Computed values

trigonal ZrHf2BC2 (P3m1), uniaxially strained by +2% along [0001] / PBE / cell length a 3.300 angstrom / unit cell dimension c 8.481 angstrom / ρ 10.03 g/cm^3 / average distance from each atom to its closest neighbor 2.348 angstrom / minimum first-shell distance around C 2.316 angstrom / maximum distance from C to its first-shell neighbors 2.347 angstrom
hexagonal ordered W0.25Mo0.75S1.5Se0.5 (P-6m2) / PBE+D3(BJ) / CBM effective mass 0.59 m0
monoclinic ordered Hf0.75Zr0.25O2 (C2/m), -2% (001) biaxial strain / LDA / cell length a 9.386 angstrom / lattice constant b 6.255 angstrom / unit cell dimension c 4.913 angstrom / ρ 8.689 g/cm^3 / average distance from each atom to its closest neighbor 2.054 angstrom / minimum first-shell distance around O 2.052 angstrom
tetragonal ordered Hf0.75Ti0.25N (I4/mmm), +2.4% (001) biaxial strain / PET-MAD-S 1.6 (machine-learned potential) / strain energy E_s 21.66 meV per atom / mean in-plane stress (negative in compression) 12.13 GPa
hexagonal WO3 (P6/mmm) / PBE / volume per atom 15.4 Å³ per atom [measured: volume 14.99 Å³/atom (diffraction)]
trigonal ordered Al0.75Ga0.25N (P3m1) / LDA / calculated direct band gap 3.156 eV [measured: Al0.75Ga0.25N (alloy, P63mc): band gap 5.2 eV (film, doped, 295 K, photoluminescence)]
orthorhombic Ag2Pd (Immm), at 3 GPa / PBE / cell length a 2.879 angstrom / lattice constant b 4.002 angstrom / unit cell dimension c 8.569 angstrom / ρ 10.84 g/cm^3 / average distance from each atom to its closest neighbor 2.835 angstrom / minimum first-shell distance around Ag 2.831 angstrom
cubic ordered GeZr0.5Ti0.5O3 (Fm-3m) / BLYP / formation enthalpy -2.21 eV/atom
hexagonal Ag2Gd3As3 (P63/mmc) / PBE+U / formation enthalpy -0.92 eV/atom
orthorhombic ordered Hf0.5Zr0.5SiO4 (Pmm2), at 7.5 GPa / PBEsol / cell length a 3.093 angstrom / lattice constant b 3.502 angstrom / unit cell dimension c 10.60 angstrom / ρ 6.563 g/cm^3 / average distance from each atom to its closest neighbor 1.868 angstrom
rock-salt ZnO (Fm-3m), +4.5% biaxial strain in the (001) plane / rigid-ion Morse (force field) / strain energy E_s 32.29 meV per atom / mean in-plane stress (negative in compression) 11.11 GPa
cubic FeCo (Pm-3m) / PW91 / DOS near E_F (about ±0.2 eV) 0.773 states/eV per atom / average Fermi velocity 3.699 10⁵ m/s / spin polarisation near the Fermi level -60.36 % / maximum spin magnetic moment on a single atom 2.667 μ_B [measured: ordered moment 3 μB (CuZn type, for Fe, ordered state)]
orthorhombic WZrC2 (Pmm2) / revTPSS / volume per atom 11.7 Å³ per atom
ordered InSe0.5S0.5, nanosheet / PBE (remark: without LO-TO splitting) / ω_max(Γ) 262 cm^-1
orthorhombic ordered Cd0.2Hg0.4Zn0.4Te (Imm2), uniaxially strained by +0.75% along [100] / PBEsol (remark: doubtful: the gap is so narrow that the bands may be crossed or inverted) / calculated VBM–CBM gap 0.09 eV
trigonal Ge2Si (P3m1) / PBE (remark: doubtful: the k-points may have missed a band edge, or a crossing of bands) / CBM effective mass 0.28 m0
monoclinic PtHfSe4 (P2/m) / PET-MAD-S 1.6+D3(BJ) (machine-learned potential) / formation enthalpy -0.90 eV/atom
rhombohedral AlScO3 (R32), +0.75% (10-10) biaxial strain / PBE / volume per atom 10.4 Å³ per atom [measured: unstrained AlScO3 (Pnma): volume 9.30 Å³/atom (293 K, diffraction)]
tetragonal ordered GaSn0.75Ge0.25 (I-42m) / PBEsol (remark: doubtful) / DOS near E_F (about ±0.2 eV) 0.441 states/eV per atom
hexagonal CrLaGe3 (P63/mmc) / r²SCAN / DOS near E_F (about ±0.2 eV) 0.417 states/eV per atom / spin polarisation near the Fermi level -4.76 % / maximum spin magnetic moment on a single atom 2.090 μ_B [measured: ordered moment 1.22 μB (hexagonal BaNiO3-type, for Cr, neutron diffraction)]
YMoSe3 (P3m1), -1.5% uniaxial strain along [11-20] / PBE+D3(BJ) / DOS near E_F (about ±0.2 eV) 0.467 states/eV per atom / spin polarisation near the Fermi level 2.81 % / maximum spin magnetic moment on a single atom 1.041 μ_B / strain energy E_s 0.762 meV per atom / longitudinal stress in uniaxial tension (+) or compression (−) -0.662 GPa
GeS, nanosheet, at the lattice parameters of GeSe / HSE06 / ionization potential 5.72 eV
rhombohedral SnHfZn2O6 (R3), -0.8% (11-20) biaxial strain / PBE0@PBE / calculated direct band gap 5.371 eV
tetragonal PdCo4Fe5 (P4/m), -2.4% [110] uniaxial strain, lateral dimensions fixed / PBEsol / average distance from each atom to its closest neighbor 2.409 angstrom / minimum first-shell distance around Pd 2.534 angstrom / maximum distance from Pd to its first-shell neighbors 2.815 angstrom